DFT results

compound, symmetry, case, method, remark, result, expt.
Zn3SnSe3Te, P3m1, -, r2SCAN+rVV10, -, hole effective mass m_h* harmonically averaged over directions 0.262 m₀, -
Zn3SSe2, Imm2, -, r²SCAN, without LO-TO splitting, highest phonon wavenumber at q = 0 (without LO–TO splitting) 306 1/cm, -
Mg2ScAu, P4mm, -, GGA-PBEsol, -, lowest ω_opt(Γ) (< 0 if imaginary) 114.3 1/cm; phonon contribution to the basal-plane electrical resistivity at 300 K 18.35 μΩ·cm; phonon-limited resistivity along the c axis at 300 K 16.27 μΩ·cm; electron-phonon coupling parameter 0.307; conduction-electron mean free path at 300 K 8.162 nm, -
Ga4BP4Sb, R3m, at 12 GPa, r²SCAN, -, mean atomic volume 17.9 Å³/atom, -
AlIn2As3, P3m1, -, HISS, -, computed E_g^dir 1.325 eV, -
NbHf2TiC2, Pm, -, GGA-PBEsol, -, lowest ω_opt(Γ) (< 0 if imaginary) 129.3 1/cm; electron-phonon coupling parameter 0.355; conduction-electron mean free path at 300 K 5.205 nm, -
BiBa2Na2Sb, P-4m2, -, r²SCAN, -, conduction-band effective mass 0.20 m₀, -
Cd3ZnLa2, P-6m2, -, PET-OMat-S (machine-learned potential), -, incompressibility 45 GPa, -
ZnVCaF6, P312, -, CAM-B3LYP, -, total magnetic moment per atom 0.33 μB per atom, -
CaCsP, P-62m, -, CAM-B3LYP, doubtful, computed E_g 2.61 eV, -
Cu2IrAg, P4/mmm, -, HSE, -, lowest ω_opt(Γ) (< 0 if imaginary) 24.76 1/cm, -
KN3, R-3m, +2.25% shear strain between [1-100] and [11-20], HSE, -, computed E_g^dir 5.713 eV, -
Na4Fr4Te3Se, I4mm, "+3% uniaxial strain along [110], other dimensions held", PET-MAD-S 1.6 (machine-learned potential), -, energy relative to the unstrained structure 2.728 meV atom⁻¹; longitudinal stress in uniaxial tension (+) or compression (−) 0.745 GPa, -
AgPt2Ta, I4/mmm, -, GGA-PBEsol, -, incompressibility 252 GPa, -
GaInAsP, P-4m2, +1.5% uniaxial strain along [001], HISS, without LO-TO splitting, highest phonon wavenumber at q = 0 (without LO–TO splitting) 367 1/cm, -
PdTi2N, P6_3/mmc, -, vdW-DF-cx, -, electronic density of states near the Fermi level (within about 0.2 eV) 0.810 states/eV per atom, -
AgInBr4, I-4, at 3 GPa, HSE, -, mean atomic volume 29.8 Å³/atom, -
titanium orthosilicate, P2/c, -, r²SCAN, -, θ_D from elastic constants 910.1 K, -
Ni2Mo, C2/c, -, GGA-PBEsol, -, "electronic density of states near the Fermi level (within about 0.2 eV) 0.812 states/eV per atom; G_H 85.90 GPa; Young's modulus (Voigt–Reuss–Hill average) 231.9 GPa; Drude ħω_p (rms average over x, y and z) 3.894 eV; direction-averaged ρλ 10.72 10⁻¹⁶ Ω m²; Poisson's ratio ν_H in the Hill approximation 0.350", -
SrPbSO6, P312, -, r²SCAN, -, lowest ω_opt(Γ) (< 0 if imaginary) 64.59 1/cm, -
Rh6Hf2C, Fm-3m, -, r²SCAN, -, electron-phonon coupling parameter 0.287; conduction-electron mean free path at 300 K 6.038 nm, -
Ag2MgSiS4, I-4, -, HSE, without LO-TO splitting, highest phonon wavenumber at q = 0 (without LO–TO splitting) 505 1/cm, -
Ca2SeF2, P-3m1, -, GGA-PBEsol, -, mean high-frequency relative permittivity 3.733; long-wavelength refractive index n_∞ averaged over polarisation directions 1.932; signed birefringence (n_ε − n_ω) -0.130, -
chalcopyrite copper aluminum selenide, -, +0.75% uniaxial strain along [110], DFT-LDA, -, mean atomic volume 20.9 Å³/atom, unstrained CuAlSe2 (I-42d): volume 21.54 Å³/atom (diffraction)